Simulation summary

anti-Ruddlesden-Popper Ca4Sb2O, (001) plane strained biaxially by +1.6% / PBEsol (remark: without LO-TO splitting) / highest zone-center phonon frequency: 312 cm⁻¹
In2GaAlO6 [P-6m2], (0001) biaxial strain, ε∥ = +3.6%, ε⊥ = 0 / PBEsol (remark: without LO-TO splitting) / highest zone-center phonon frequency: 673 cm⁻¹
wurtzite CdTe [P63mc], +1.6% biaxial strain in the (0001) plane / SevenNet-l3i5+D3(BJ) (machine-learned potential) (remark: without LO-TO splitting) / highest zone-center phonon frequency: 142 cm⁻¹ [expt.: unstrained CdTe (F-43m): highest zone-centre phonon 141 cm⁻¹ (Raman scattering)]
La2FeAlO6 [P4/mmm] / CHGNet 0.3.0 (machine-learned potential) (remark: without LO-TO splitting) / highest zone-center phonon frequency: 641 cm⁻¹
ordered CdSe0.5Te0.5 [P3m1] / SevenNet-l3i5 (machine-learned potential) (remark: without LO-TO splitting) / highest zone-center phonon frequency: 164 cm⁻¹
C11b Cr2Al [I4/mmm], -1% uniaxial strain along [110] / PBEsol (remark: without LO-TO splitting) / highest zone-center phonon frequency: 396 cm⁻¹
CdSnO2 [P4mm], at 2 gigapascals / CHGNet 0.3.0+D3(BJ) (machine-learned potential) (remark: doubtful: it relaxed to a cell whose proportions differ from the given one's by over 8%; without LO-TO splitting) / highest zone-center phonon frequency: 359 cm⁻¹
cubic trisodium bismuthide / PBEsol (remark: without LO-TO splitting) / highest zone-center phonon frequency: 155 cm⁻¹
RuCo2NiSi8 [P4/mmm] / MACE-MPA-0 (machine-learned potential) (remark: without LO-TO splitting) / highest zone-center phonon frequency: 366 cm⁻¹
Ti2Pt2SiGe [P-4m2] / r2SCAN (remark: without LO-TO splitting) / highest zone-center phonon frequency: 342 cm⁻¹
VFe2Al [Fm-3m], -4.5% uniaxial strain parallel to [001] / PBE (remark: without LO-TO splitting) / highest zone-center phonon frequency: 411 cm⁻¹
ditantalum pentoxide [Cmmm], (001) plane strained biaxially by +1% / PBEsol (remark: without LO-TO splitting) / highest zone-center phonon frequency: 811 cm⁻¹
cubic strontium tin oxide / PBE (remark: without LO-TO splitting) / highest zone-center phonon frequency: 653 cm⁻¹
ordered ZnSe0.5Te0.5 [R3m], -1% uniaxial strain parallel to [0001] / CHGNet 0.3.0 (machine-learned potential) (remark: without LO-TO splitting) / highest zone-center phonon frequency: 164 cm⁻¹
ordered Ge0.25Si0.75 [R-3m] / PBEsol (remark: without LO-TO splitting) / highest zone-center phonon frequency: 522 cm⁻¹ [expt.: Ge0.25Si0.75 (diamond-type random alloy, Fd-3m): highest zone-centre phonon 502 cm⁻¹ (film, 300 K, Raman scattering)]
YIn2GaN4 [Pmm2] / PET-OMat-S (machine-learned potential) (remark: without LO-TO splitting) / highest zone-center phonon frequency: 580 cm⁻¹
In5Al2GaS8 [C2] / PET-OMat-S (machine-learned potential) (remark: without LO-TO splitting) / highest zone-center phonon frequency: 428 cm⁻¹
Au3Bi2 [P-3m1] / PET-OMAD-S (machine-learned potential) (remark: doubtful: it relaxed to a cell whose proportions differ from the given one's by over 8%; without LO-TO splitting) / highest zone-center phonon frequency: 124 cm⁻¹
NbMo2Se4 [C2/m] / SevenNet-l3i5 (machine-learned potential) (remark: without LO-TO splitting) / highest zone-center phonon frequency: 257 cm⁻¹
ZrSnSe4 [P2/m] / PBE+D3(BJ) (remark: without LO-TO splitting) / highest zone-center phonon frequency: 244 cm⁻¹
TiSiO4 [Pmc21] / PBEsol (remark: without LO-TO splitting) / highest zone-center phonon frequency: 1139 cm⁻¹
rhombohedral cesium triiodogermanate, (11-20) plane strained biaxially by -0.5% / PBEsol (remark: without LO-TO splitting) / highest zone-center phonon frequency: 129 cm⁻¹
Li2ZnCdP2 [P-4m2], -1% uniaxial strain parallel to [100] / CHGNet 0.3.0 (machine-learned potential) (remark: without LO-TO splitting) / highest zone-center phonon frequency: 314 cm⁻¹
Cs2PdCl4 [P4/mmm] / r2SCAN (remark: without LO-TO splitting) / highest zone-center phonon frequency: 313 cm⁻¹